DFT results

compound & symmetry & system & lab value & theory & volume [Å³/atom] \\
\hline
rhombohedral SrZn₂Au₂Al₂ & R3̄m & - & - & PET-OMat-S (machine-learned potential) & 21.0 \\
tetragonal CdPb₄Se₅ & I4/mmm & (110) biaxial strain, ε = +1% & - & PBEsol & 27.8 \\
tetragonal CdIn₂GeSb₄ & I4̄2m & - & - & r2SCAN & 33.4 \\
tetragonal TaNbMn₂Ni₄ & P4/mmm & uniaxial strain ε = +0.5% along [001] & - & PBEsol & 12.2 \\
Cd3Be5S4Se4 & P3m1 & at 16 GPa & - & r2SCAN & 16.6 \\
rhombohedral In₆GaAs₆Sb & R3m & (0001) biaxial strain, ε = +1.2% & - & r2SCAN & 29.1 \\
orthorhombic ZnGeAs₂ & Ama2 & - & ZnGeAs2 (I-42d): volume = 22.40 Å³/atom (diffraction) & PET-OMAD-S (machine-learned potential) & 22.5 \\
triclinic ZnCu₂Al₂Te₆ & P1 & - & - & PET-OMat-S (machine-learned potential) & 29.3 \\
tetragonal YCu₂Ni₂In & P4̄m2 & - & - & r2SCAN & 14.9 \\
trigonal Pb₃SSe₂ & P3̄m1 & (0001) biaxial strain, ε = -0.75% & - & PET-MAD-S 1.6 (machine-learned potential) & 28.4 \\
NiAl5 & P-3m1 & - & - & EAM (force field) & 15.8 \\
monoclinic CaGa₂SiO₆ & Cc & - & - & HSE06 & 11.3 \\
Cu2CdGeTe4 & I-4 & -3% biaxial strain in the (001) plane & - & r2SCAN & 28.0 \\
triclinic C₄H₅BrN₂O & P1̄ & - & volume = 11.53 Å³/atom (293 K, diffraction) & LDA & 10.0 \\
rutile-type RuO₂ & - & (110) biaxial strain, ε = +0.5% & unstrained RuO2 (P42/mnm): volume = 10.46 Å³/atom (diffraction) & GFN1-xTB (tight binding) & 10.6 \\
rhombohedral BaNa₆As & R3̄m & - & - & PBEsol & 34.0 \\
LaFI2 & R3m & - & - & SevenNet-0+D3(BJ) (machine-learned potential) & 30.7 \\
monoclinic Mg₂Au₃Ag₄ & C2/m & at p = 10 GPa & - & MS-PBEl & 15.9 \\
Ge2Sb2Se5 & Cm & +1% uniaxial strain along [100] & - & PBEsol & 25.2 \\
trigonal Cd₂Hg₆S₅Se₃ & P3m1 & - & - & r2SCAN & 27.3 \\
orthorhombic AgAuS & Ima2 & - & - & rev-vdW-DF2 & 22.6 \\
BaSr3O3 & Imm2 & - & - & PBEsol & 27.0 \\
rhombohedral NaLiTa₂O₆ & R3 & R3 configuration, 50% heteroatomic pairs & - & PBEsol & 12.2 \\
Ti6RuTeSe & P-6 & - & - & r2SCAN-L & 17.0 \\
Cu2O & Fd-3m & - & Cu2O (Pn-3m): volume = 12.96 Å³/atom (diffraction) & r2SCAN+rVV10 & 24.2 \\
In3B2SbAs4 & Imm2 & - & - & PBEsol & 22.7 \\
tetragonal SrAg₂Pb₂ & P4/nmm & - & - & LDA & 25.6 \\
V2Mn3CoSi2 & R3m & - & - & PBEsol & 10.9 \\
trigonal Au₂SnP₂ & P3̄m1 & - & - & r2SCAN & 19.6 \\
orthorhombic Au₄AgSn & Cmmm & - & - & SG4 & 17.9 \\
tetragonal LaTi₂B₂ & I4/mmm & - & - & OFR2 & 16.8 \\
monoclinic Hf₂ZrTiSi₄ & Pm & - & - & PBEsol & 16.3 \\